GGA-PBEsol gives CsNdS₂ (P6₃/mmc) (+3% biaxial strain in the (0001) plane) a largest atomic spin magnetic moment of 2.924 Bohr magnetons, an energy relative to the unstrained structure of 12.11 meV/atom and an average in-plane normal stress (+ tensile, − compressive) of 2.207 GPa.

HSE gives FeC₂N₂S₂ (C2/m) (-0.75% uniaxial strain along [100]) (remark: not the ground state) a largest atomic spin magnetic moment of 3.465 Bohr magnetons. Measurements on unstrained FeC2N2S2 (C2/m) find an ordered moment of 4.95 μB (for Fe, 10 K, neutron powder diffraction).

GGA-PBEsol gives Cs₂KMoBr₆ (Fm3̄m) (on the lattice of Cs2KMoCl6) a largest atomic spin magnetic moment of 2.135 Bohr magnetons.

HISS gives RhO₂F₆ (P1̄) (at 8 GPa) a largest atomic spin magnetic moment of 1.275 Bohr magnetons.

r2SCAN+D3(BJ)-ATM predicts that VCl₂ (C2/m) has a largest atomic spin magnetic moment of 2.565 Bohr magnetons.

HSE gives LaY₅Mo₂O₁₂ (P1) a largest atomic spin magnetic moment of 1.988 Bohr magnetons and a mixing enthalpy with respect to R3̄ Y₃MoO₆ and R3̄ La₃MoO₆ of 6.910 meV/atom.

r²SCAN gives VB₂F₈ (C2/m) a largest atomic spin magnetic moment of 2.453 Bohr magnetons.

MVS predicts that GdBr₂I (Cmcm) has a largest atomic spin magnetic moment of 6.767 Bohr magnetons.

HSE gives wurtzite MnO (P63mc) (remark: not the ground state) a largest atomic spin magnetic moment of 4.315 Bohr magnetons. Experiment gives MnO (Fm-3m) an ordered moment of 4.79 μB (for Mn).

r²SCAN gives Li₃CeBi₂ (P3̄m1) (-1.5% biaxial strain in the (10-10) plane) a largest atomic spin magnetic moment of 1.050 Bohr magnetons, an energy relative to the unstrained structure of 2.996 meV/atom and an average in-plane normal stress (+ tensile, − compressive) of -1.354 GPa.

r²SCAN gives wolframite-type NiWO₄ (-1.5% biaxial strain in the (100) plane) (remark: not the ground state) a largest atomic spin magnetic moment of 1.671 Bohr magnetons, an energy relative to the unstrained structure of 4.445 meV/atom and an average in-plane normal stress (+ tensile, − compressive) of -4.499 GPa. Experimentally, unstrained NiWO4 (P2/c) has an ordered moment of 2.25 μB (single crystal, for Ni, single-crystal neutron diffraction).

PBEsol+U gives Ba₂TiMnO₆ (Fm3̄m) (on the lattice of Ba2ZrMnO6) a largest atomic spin magnetic moment of 3.186 Bohr magnetons.

HSE gives CaCrBr₅Cl (P1) a largest atomic spin magnetic moment of 2.899 Bohr magnetons.

HSE gives MoF₅ (C2/c) a largest atomic spin magnetic moment of 0.583 Bohr magnetons.

SCAN predicts that LaFeF₆ (Fm3̄m) (+1.6% biaxial strain in the (110) plane, other dimensions held) has a largest atomic spin magnetic moment of 4.307 Bohr magnetons.

MS2 predicts that NaRuF₆ (R3̄) has a largest atomic spin magnetic moment of 2.139 Bohr magnetons.